## MnS₂ (No. 186)
r²SCAN+rVV10 results
volume per atom: 18.3 Å³/atom
observed: MnS2 (Pa-3): volume = 18.76 Å³/atom (diffraction)

## SnAlNb₄ (No. 97)
DFT (LDA) results
volume per atom: 17.7 Å³/atom

## GaAl2As3 (P3m1), +1.2% biaxial strain in the (0001) plane
GFN1-xTB (tight binding) results
volume per atom: 22.8 Å³/atom

## rock-salt AgCl (Fm-3m)
DFT (PBEsol) results
volume per atom: 20.2 Å³/atom
observed: volume = 21.33 Å³/atom (diffraction)

## PdAuAg2 (P-3m1)
DFT (r2SCAN) results
volume per atom: 20.1 Å³/atom

## MnN (I4/mmm), -2% biaxial strain in the (100) plane
DFT (r2SCAN) results
volume per atom: 8.9 Å³/atom

## stannite-type ZnAg₂GeSe₄
BEEF-vdW results
volume per atom: 26.5 Å³/atom

## Pb₃SeTe₂ (No. 71)
r²SCAN0 results
volume per atom: 32.6 Å³/atom

## AlTi₄ (No. 139)
DFT (r2SCAN) results
volume per atom: 17.0 Å³/atom

## MgHg₃Te₄ (No. 160)
GAM results
volume per atom: 38.5 Å³/atom

## Ge (No. 166)
DFT (r2SCAN) results
volume per atom: 19.3 Å³/atom
observed: Ge (Fd-3m): volume = 22.64 Å³/atom (298 K, diffraction)

## In6BAs7 (R3m)
GFN1-xTB (tight binding) results
volume per atom: 25.9 Å³/atom

## wurtzite-stannite CdCu₂GeS₄ (No. 31), uniaxial strain ε = +0.8% along [001]
DFT (PBEsol) results
volume per atom: 19.5 Å³/atom
observed: unstrained CdCu2GeS4 (Pmn21): volume = 19.85 Å³/atom (diffraction)

## GaAlCr₄ (No. 65)
DFT (PBEsol) results
volume per atom: 12.1 Å³/atom

## 2H-CuScO₂ (No. 194), uniaxial strain ε = -0.75% along [0001]
DFT (r2SCAN) results
volume per atom: 12.8 Å³/atom
observed: unstrained CuScO2 (P63/mmc): volume = 12.79 Å³/atom (250 K, diffraction)

## RuCoSc₁₀ (No. 2)
hybrid DFT (HSE06) results
volume per atom: 22.4 Å³/atom

## Lu₂KRbP₂O (No. 107)
DFT (r2SCAN) results
volume per atom: 24.8 Å³/atom

## MnFe2PtNi2 (C2/m)
DFT (r2SCAN) results
volume per atom: 12.6 Å³/atom

## Ag₂YbLiSb₂ (No. 164), +3% isotropic strain within the (0001) plane
DFT (r2SCAN) results
volume per atom: 23.0 Å³/atom

## Ta₂VScO₈ (No. 3), -3% isotropic strain within the (001) plane
DFT (r2SCAN) results
volume per atom: 11.0 Å³/atom

## δ-Ni₃Nb, uniaxial strain ε = -1% along [100]
DFT (r2SCAN) results
volume per atom: 12.0 Å³/atom
observed: unstrained Ni3Nb (Pmmn): volume = 12.44 Å³/atom (diffraction)

## Sn₄Fe (No. 124), +1% isotropic strain within the (001) plane
N12 results
volume per atom: 22.1 Å³/atom

## SnCd₆O₈ (No. 225), at p = 2 GPa
mBEEF results
volume per atom: 13.8 Å³/atom

## K₂Ca₂SbBi (No. 99)
DFT (PBEsol) results
volume per atom: 38.7 Å³/atom

## WCrPb₂O₆ (No. 225)
DFT (PBEsol) results
volume per atom: 12.1 Å³/atom

## BeHgZn3Se5 (C2), C2 order with 50% unlike pairs
DFT (PBEsol) results
remark: doubtful: it relaxed to a cell whose proportions differ from the given one's by over 8%
volume per atom: 22.4 Å³/atom

## XeC₂O₄F₂ (No. 12), at p = 1.5 GPa
HSE06+D3(BJ) results
volume per atom: 15.9 Å³/atom

## Bi₂GeTe₄ (No. 119)
PET-OMAD-S (machine-learned potential) results
volume per atom: 32.3 Å³/atom
observed: Bi2GeTe4 (R-3m): volume = 29.61 Å³/atom (diffraction)

## Al₃WTi₂ (No. 65)
DFT (r2SCAN) results
volume per atom: 15.6 Å³/atom

## Cd₃MgO₄ (No. 47)
PET-OMat-S (machine-learned potential) results
volume per atom: 12.8 Å³/atom

## Ga₂SeS (No. 160), +2% isotropic strain within the (0001) plane
rev-vdW-DF2 results
volume per atom: 23.9 Å³/atom

## C₇H₁₂Cl₆N₆O₆ (No. 5)
rVV10 results
volume per atom: 11.7 Å³/atom
observed: volume = 12.30 Å³/atom (295 K, diffraction)